DFT (r2SCAN) gives Be2Mg3Se2Te3 in R3m a cell volume per atom of 26.4 Å³/atom.

PET-OMat-S (machine-learned potential) predicts that Ti8SiC3 in R-3m has a cell volume per atom of 14.8 Å³/atom.

DFT (PBEsol) predicts that Ti3NbC2N2 in R-3m (at 3 GPa) has a cell volume per atom of 9.8 Å³/atom.

TM predicts that Ag8InSn2 in C2/m has a cell volume per atom of 18.3 Å³/atom.

DFT (LDA) gives Ca3Mg3In2Ga in P-62m a cell volume per atom of 24.6 Å³/atom.

DFT (r2SCAN) gives RbScGaF7 in Amm2 (+1.2% uniaxial strain along [001]) a cell volume per atom of 13.6 Å³/atom.

DFT (PBEsol) predicts that Sb4N6S in Pnnm has a cell volume per atom of 21.2 Å³/atom.

DFT (LDA) predicts that CaHfCl6 in R-3 has a cell volume per atom of 23.8 Å³/atom.

DFT (r2SCAN) gives Au5AgSb in P4/mmm (-4.5% biaxial strain in the (100) plane) a cell volume per atom of 19.2 Å³/atom.

DFT (PBEsol) gives NaPtTl2F6 in I4/mmm a cell volume per atom of 15.9 Å³/atom.

rev-vdW-DF2 predicts that germanium monoxide in Cmce has a cell volume per atom of 15.1 Å³/atom.

DFT (r2SCAN) predicts that Mn5In in Cmmm (remark: doubtful: it relaxed to a cell whose proportions differ from the given one's by over 8%) has a cell volume per atom of 16.1 Å³/atom.

r2SCAN+D3(BJ)-ATM predicts that hcp Ar in P63/mmc has a cell volume per atom of 37.3 Å³/atom.

r2SCAN+SOC predicts that VMoAlGe3 in Cm has a cell volume per atom of 14.8 Å³/atom.

Experiment gives C2H9N4O4P (Cc) at ambient pressure a volume of 9.31 Å³/atom (293 K, diffraction). PET-OMat-S+D3(BJ) (machine-learned potential) predicts that C2H9N4O4P in Cc (at 3 GPa) has a cell volume per atom of 8.0 Å³/atom.

In experiments on Sc2Te3 (Fddd), the volume is 29.41 Å³/atom (298 K, diffraction). PET-OMAD-S (machine-learned potential) gives scandium(III) telluride in Fddd a cell volume per atom of 28.5 Å³/atom.

DFT (PBEsol) gives Ag3Au3O4 in R-3m a cell volume per atom of 16.0 Å³/atom.

DFT (PBEsol) gives VMoIr10 in Imm2 a cell volume per atom of 14.0 Å³/atom.

DFT (PBEsol) predicts that B5N3As2 in Cm (under biaxial strain of -1% in the (001) plane) has a cell volume per atom of 8.5 Å³/atom.

DFT (r2SCAN) gives Ta5AgIn4 in P4/mmm a cell volume per atom of 19.0 Å³/atom.

DFT (PBEsol) predicts that Sr2TaNbN2O4 in P4cc (at 7.5 GPa) has a cell volume per atom of 12.5 Å³/atom.

MS-B86bl gives CdPbSeTe in P4/nmm (at 2 GPa) a cell volume per atom of 28.3 Å³/atom.

PET-OMat-S (machine-learned potential) predicts that Mn3Fe2Pt in P3m1 (remark: not the ground state) has a cell volume per atom of 11.8 Å³/atom.

When C8H10N2 (P21/c) at ambient pressure is measured, the volume is 9.35 Å³/atom (295 K, diffraction). PET-MAD-S 1.6+D3(BJ) (machine-learned potential) gives C8H10N2 in P2_1/c (at 6 GPa) a cell volume per atom of 6.9 Å³/atom.

DFT (r2SCAN) predicts that AlGa3P2As2 in R3m has a cell volume per atom of 21.5 Å³/atom.

Measurements on unstrained Ca2Ta2O7 (Fd-3m) find a volume of 12.67 Å³/atom (diffraction). LAK predicts that Ca2Ta2O7 in Fd-3m (+1% uniaxial strain along [110]) has a cell volume per atom of 13.2 Å³/atom.

DFT (PBEsol) predicts that Ti6ZnSn in P4/mmm (-2% uniaxial strain along [001]) has a cell volume per atom of 16.4 Å³/atom.

DFT (PBEsol) predicts that Na2CuSbS4 in Pmm2 (remark: doubtful: it relaxed to a cell whose proportions differ from the given one's by over 8%) has a cell volume per atom of 24.7 Å³/atom.

r2SCAN+rVV10 gives γ-TiAl in P4/mmm (+2.25% uniaxial strain along [110]) a cell volume per atom of 16.1 Å³/atom.

MACE-MPA-0 (machine-learned potential) predicts that GaAl3SbAs3 in P3m1 (under biaxial strain of +1.2% in the (0001) plane) has a cell volume per atom of 25.4 Å³/atom.

DFT (PBEsol) predicts that Ru3Ir in P3m1 (under biaxial strain of -1.2% in the (0001) plane) has a cell volume per atom of 13.3 Å³/atom.

r2SCAN+D3(BJ) predicts that TaMo3S4Te4 in Pm has a cell volume per atom of 22.2 Å³/atom.